Simulation summary

[r2SCAN] Fe2Co2Rh [#166]: enthalpy of formation = -0.13 eV atom⁻¹
[r2SCAN] NaCoGeO4 [#10]: enthalpy of formation = -1.73 eV atom⁻¹
[r²SCAN+U] SrLaNiRuO6 [R3]: enthalpy of formation = -2.40 eV atom⁻¹
[PBE] TaSbO4 [#63]: enthalpy of formation = -2.16 eV atom⁻¹
[r2SCAN] Cd2HfTiO6 [R3]: enthalpy of formation = -2.65 eV atom⁻¹
[optB86b-vdW] HgSe [Cmcm]: enthalpy of formation = -0.09 eV atom⁻¹; vs measured: HgSe (sphalerite, F-43m): formation enthalpy -58.6 kJ/mol
[PBE] Mo9P [#139]: enthalpy of formation = 0.69 eV atom⁻¹
[HSEsol] Cs2CuTaS4 [Fddd]: enthalpy of formation = -1.26 eV atom⁻¹
[r²SCAN+rVV10] TlAgTe [#129]: enthalpy of formation = -0.23 eV atom⁻¹; vs measured: TlAgTe (Pnma): formation enthalpy -64 kJ/mol, or -0.22 eV per atom (at 298 K, by electromotive force measurements)
[r2SCAN] NaHfON [#156]: enthalpy of formation = -2.19 eV atom⁻¹
[rev-vdW-DF2] MgCl2·H2O [#31]: enthalpy of formation = -1.57 eV atom⁻¹; vs measured: MgCl2(H2O)1 (Pnma): formation enthalpy -231.03 kcal/mol (298 K)
[r²SCAN+rVV10] SrCaP2Se6 [R3]: enthalpy of formation = -1.03 eV atom⁻¹
[r²SCAN+U] BeAlVO4 [#63]: enthalpy of formation = -2.90 eV atom⁻¹
[r2SCAN] NaScZrS4 [#11]: enthalpy of formation = -1.92 eV atom⁻¹
[r2SCAN] Ta2CAs [P63/mmc]: enthalpy of formation = -0.60 eV atom⁻¹
[r²SCAN+U] NaFePd2O6 [P21/m]: enthalpy of formation = -1.04 eV atom⁻¹